Simulation summary

At the PET-OMAD-S (machine-learned potential) level, In2SnGeP4 [Fmm2, no. 42] (ε_biax = -3% in the (001) plane) shows a volume of 23.5 Å³ per atom. According to MACE-MPA-0 (machine-learned potential), Nb6PdGa [P-3] has an incompressibility of 148 GPa. At the DFT-PBEsol level, the magnesium scandium chromium oxide Mg2ScCrO6 [C2/m, no. 12] (lattice fixed to that of Mg2ScMoO6) shows a density of states within about 0.2 eV of the Fermi energy of 0.306 states/eV per atom, a spin polarization around the Fermi energy of 100 % and a largest single-site spin moment (m_max) of 1.160 μB. At the DFT-r2SCAN level, spinel Cr2MgO4 (remark: not the ground state) shows an incompressibility of 196 GPa. Experimentally, Cr2MgO4 (Fd-3m) has a bulk modulus of 189 GPa (spinel). According to DFT (LDA), the Ru-Cu-Al compound RuCu3Al8 [C222, no. 21] (remark: doubtful: it includes the strain energy of another functional's geometry) has a formation enthalpy of -0.25 eV/atom. At the rev-vdW-DF2 level, 1T-TaTe2 [P-3m1, no. 164] shows a density of states within about 0.2 eV of the Fermi energy of 0.608 states/eV per atom, a Fermi velocity averaged over the Fermi surface of 5.114 10⁵ m/s and an energy per atom referenced to the P63/mmc structure of 10.13 meV/atom. At the AM05 level, Ni2Ag2In5Bi [P3m1] (+1.5% biaxial strain in the (0001) plane) (remark: doubtful) shows a density of states within about 0.2 eV of the Fermi energy of 0.478 states/eV per atom. At the DFT-PBEsol level, BaRuO4 [I41/amd] (remark: doubtful) shows a directional harmonic mean hole mass ⟨1/mh*⟩⁻¹ of 4.574 m₀. According to DFT-r2SCAN, the La-Mn-Al compound LaMnAl6 [P4/mmm, no. 123] (in the ferromagnetic phase) has a density of states within about 0.4 eV of the Fermi energy of 0.360 states/eV per atom, a spin polarization around the Fermi energy of -34.95 % and a largest single-site spin moment (m_max) of 3.056 μB. According to DFT (LDA), the potassium tantalum iodide KTaI6 [C2/m, no. 12] has a directional harmonic mean hole mass ⟨1/mh*⟩⁻¹ of 1.529 m₀. At the TASK level, post-perovskite MgGeO3 (external pressure of 4 GPa) shows a computed bandgap of 4.92 eV. When MgGeO3 (Pbca) at ambient pressure is measured, the optical gap is 5.68 eV (polycrystal, 295 K, diffuse reflectance). At the RPA@r2SCAN level, the Ti-Co-Ni-Cu compound TiCoNiCu [Pmmm, no. 47] (remark: doubtful: it includes the strain energy of another functional's geometry) shows a formation enthalpy of -0.23 eV/atom. According to DFT-PBEsol, HfInAlMgO6 [R3, no. 146] has a Voigt–Reuss–Hill shear modulus of 82.26 GPa, a Hill Young's modulus EH of 214.3 GPa, a C11 of 327.6 GPa, a C12 of 149.3 GPa and a C13 of 108.5 GPa. At the DFT-HSE06 level, Co2BiSbO6 [R-3] shows a magnetization M of 0.60 μ_B/atom. At the DFT-PBEsol level, Nb2BiScBa2O9 [Cmmm, no. 65] shows a density of states within about 0.4 eV of the Fermi energy of 0.384 states/eV per atom. At the vdW-DF level, Ti2Nb4Mo8AlAg [C2/m] (+1.6% uniaxial strain along [100]) shows a density of states within about 0.4 eV of the Fermi energy of 1.005 states/eV per atom. According to SevenNet-0 (machine-learned potential), CuRb5O2Te [P4/mmm, no. 123] (lattice fixed to that of Cs5CuO2Te) has a Voigt–Reuss–Hill shear modulus of 6.17 GPa, a Hill Young's modulus EH of 15.32 GPa, a C11 of 17.13 GPa, a C12 of 4.58 GPa, a C13 of 6.94 GPa and a C33 of 18.34 GPa. According to B1WC, C32H22CuN8O4S4 [P1] has a computed bandgap of 1.49 eV. At the DFT-HSE06 level, Mg4PbSSe4 [R3m, no. 160] shows a computed minimum direct band gap of 2.620 eV. According to LDA+U, CsKUBr6 [F-43m] (remark: doubtful) has a computed bandgap of 0.00 eV. At the DFT-HSE06 level, CsK2AsO4 [I-42m] shows a computed minimum direct band gap of 5.218 eV and a directional harmonic mean hole mass ⟨1/mh*⟩⁻¹ of 3.732 m₀. At the DFT-PBEsol level, Ag7Zr6F31 [R-3] (-1% uniaxial strain along [11-20]) shows a computed minimum direct band gap of 2.639 eV. At the DFT-PBEsol level, TaW3Cu2 [Cmmm] (-3% uniaxial strain along [010]) shows a volume of 14.6 Å³ per atom. At the DFT-r2SCAN level, RbInBiH [P3m1] shows a formation enthalpy of -0.34 eV/atom.